Calculated properties

1. Li2MgSi2O6 in R-3: DFT (PBE) volume per atom 11 Å3/atom
2. Co5 Fe6 Ni1 in Cmmm, -1% isotropic strain within the (100) plane: DFT (PBE) volume per atom 11 Å3/atom
3. rock-salt cesium bromide: PBE+D3 volume per atom 52 Å3/atom
4. Pb2CGe in P63mc, +3.6% uniaxial strain along [1-100]: DFT (PBE) volume per atom 26 Å3/atom
5. Cd1 Hg1 S2 in P3m1: DFT (r2SCAN) volume per atom 26 Å3/atom
6. Sb2 Se5 Sn2 in Cm, +2.4% isotropic strain within the (001) plane: PET-OMat-S (machine-learned potential) volume per atom 30 Å3/atom
7. HfZrTi2O8 in P-4m2, -1.6% biaxial strain in the (110) plane: AM05 volume per atom 13 Å3/atom
8. Hf1 Li1 Mg14 in Amm2: SevenNet-0 (machine-learned potential) volume per atom 22 Å3/atom
9. bismuth ferrite in R3m: DFT (r2SCAN) volume per atom 13 Å3/atom [lab value: BiFeO3 (R3c): volume = 12.47 Å³/atom (295 K, diffraction)]
10. antimony telluride in R-3m, -1% isotropic strain within the (0001) plane: r2SCAN+rVV10 volume per atom 33 Å3/atom [lab value: unstrained Sb2Te3 (R-3m): volume = 31.24 Å³/atom (diffraction)]
11. Mg6ZnO7 in C2/m, -1% biaxial strain in the (100) plane: rigid-ion Morse (force field) volume per atom 9 Å3/atom
12. N6 Ta3 Ti2 W1 in P3, +2.4% isotropic strain within the (0001) plane: DFT (PBE) volume per atom 12 Å3/atom
13. O3 Pr1 Ti1 in R-3c, +1% isotropic strain within the (0001) plane: DFT (PBE) volume per atom 12 Å3/atom
14. Al2 B1 N3 in I-4m2: revPBE volume per atom 9 Å3/atom
15. aluminum nitride in F-43m, -1.6% isotropic strain within the (001) plane: DFT (PBE) volume per atom 10 Å3/atom [lab value: unstrained AlN (P63mc): volume = 10.43 Å³/atom (diffraction)]
16. Ge1 Nb1 Si1 Zr1 in Pmm2, at 12 gigapascals: DFT (LDA) volume per atom 16 Å3/atom
17. cubic CaVO3 in Pm-3m: SevenNet-l3i5 (machine-learned potential) volume per atom 11 Å3/atom
18. γ-copper(I) bromide, +1.6% [110] uniaxial strain: PET-MAD-S 1.6 (machine-learned potential) volume per atom 23 Å3/atom [lab value: unstrained CuBr (F-43m): volume = 23.09 Å³/atom (diffraction)]
19. Ga2 N1 P1 in P3m1, -1.2% isotropic strain within the (0001) plane: DFT (PBEsol) volume per atom 15 Å3/atom
20. yttrium metaborate in Ibam, -1.2% isotropic strain within the (100) plane: DFT (PBEsol) volume per atom 10 Å3/atom
21. Al1 Ga2 In1 N3 P1 in Pm, -3% isotropic strain within the (001) plane: DFT (LDA) volume per atom 13 Å3/atom
22. Mn1 S5 Zn4 in P63mc: DFT (PBE) volume per atom 21 Å3/atom
23. Mo2 S1 Se3 in P3m1: PBE+D3(BJ) volume per atom 19 Å3/atom
24. B2 O7 Sr1 Ti2 in R32: PET-OMat-S (machine-learned potential) volume per atom 16 Å3/atom
25. Eu1 O6 Sr1 Ti2 in I-42m, -1% isotropic strain within the (100) plane: MACE-MPA-0 (machine-learned potential) volume per atom 12 Å3/atom
26. KPb2O6I in Fm-3m: MACE-MPA-0 (machine-learned potential) volume per atom 16 Å3/atom
27. Pt1 Ru1 S4 in Cmmm, at 3 gigapascals: DFT (PBEsol) volume per atom 17 Å3/atom
28. Au1 Zn1 in R-3m: vdW-DF-cx volume per atom 16 Å3/atom [lab value: Au1 Zn1 (Pm-3m): volume = 16.23 Å³/atom (diffraction)]
29. Al3 B1 N6 Y2 in Cm, at 6 gigapascals: PET-OMat-S+D3(BJ) (machine-learned potential) volume per atom 12 Å3/atom
30. Hf1 Ni1 P1 Zr1 in P21/m: PW91 volume per atom 17 Å3/atom
31. spinel cadmium thioaluminate: SevenNet-0 (machine-learned potential) volume per atom 20 Å3/atom [lab value: CdAl2S4 (I-4): volume = 22.82 Å³/atom (diffraction)]
32. hafnium titanate in I-4m2: rSCAN volume per atom 13 Å3/atom